| Compound | Symmetry | System | Functional | Remark | Result | expt. |
|---|---|---|---|---|---|---|
| orthorhombic CdSeTeZn | #25 | +3% biaxial strain in (001), no Poisson relaxation | PET-MAD-S 1.6 (machine-learned potential) | - | E_strained − E_unstrained 14.95 meV/atom; average in-plane stress (tensile positive) 2.636 GPa | - |
| orthorhombic Hg₃STe₂ | #44 | - | r²SCAN+D3(BJ)+SOC | - | formation enthalpy -0.2 eV per atom | - |
| rhombohedral BeSTeZn | #160 | uniaxially strained by -0.8% along [0001] | DFT (LDA) | - | calculated minimum direct band gap 1.049 eV | - |
| cubic Cl₆GeKLi | #216 | - | DFT-HSE06 | - | calculated band gap Eg 3.3 eV | - |
| orthorhombic As₄In₅P | #44 | - | PET-MAD-S 1.6 (machine-learned potential) | - | average volume per atom 28 Å³/atom | - |
| Ca2ThS4 | Cmmm | - | HSE06+BSE | - | n(589 nm) with excitonic effects 2.436 | - |
| wurtzite beryllia | - | - | DFT-r2SCAN | without LO-TO splitting | highest Γ-point phonon frequency 890 cm^-1 | highest zone-centre phonon 1097 cm⁻¹ (bromellite, Raman) |
| monoclinic AgBa₂Cd₂CuS₅ | #8 | - | DFT-r2SCAN | - | calculated band gap Eg 1.4 eV | - |
| orthorhombic STe₃Zn₄ | #38 | - | PET-OMAD-S (machine-learned potential) | - | formation enthalpy -0.5 eV per atom | - |
| orthorhombic strontium peroxide | #63 | - | r²SCAN+D3(BJ) | - | average volume per atom 17 Å³/atom | SrO2 (I4/mmm): volume 13.76 Å³/atom (diffraction) |
| SrRuCoAs2 | I-4m2 | - | DFT (LDA) | - | average DOS within approximately ±0.2 eV of the Fermi level 0.431 states/eV per atom | - |
| orthorhombic Cd₃MgS₂Te₂ | #42 | - | DFT-PBEsol | - | harmonic mean of the directional hole effective masses 0.254 m_e; polycrystalline shear modulus in the Voigt-Reuss-Hill approximation 14.80 GPa; Young's modulus E in the Hill approximation 40.26 GPa; max. Γ phonon freq. (computed cell) 317.4 cm^-1; Poisson's ratio (Hill) 0.360; longitudinal wave velocity of the polycrystalline aggregate 3.708 km s⁻¹ | - |
| monoclinic CoFe₂Pt₆Zr₃ | #12 | - | PBEsol+DMFT | - | largest screened d-shell local moment in the paramagnetic phase 1.818 μB; largest unscreened (instantaneous) d-shell local moment 2.304 μB | - |
| coesite (SiO2) | C2/c | -1% biaxial strain in the (010) plane | DFT-r2SCAN | - | longest Si bond length in the first coordination shell 1.624 Å; ε⊥ (normal to the (010) plane) 0.452 % | - |
| tetragonal Al₄NiSi | #123 | - | DFT-r2SCAN | doubtful; without LO-TO splitting | highest Γ-point phonon frequency 361 cm^-1 | - |
| IrAsS | Pca21 | - | DFT-r2SCAN | - | average volume per atom 16 Å³/atom | - |